Computed values

r²SCAN run on Pt2Si (#139), P = 2 GPa finished: atomic volume = 15.3 A^3/atom [experimental value: Pt2Si (I4/mmm) at ambient pressure: volume = 15.49 Å³/atom (diffraction)]
LAK run on HgZnAs (F-43m) finished: atomic volume = 24.3 A^3/atom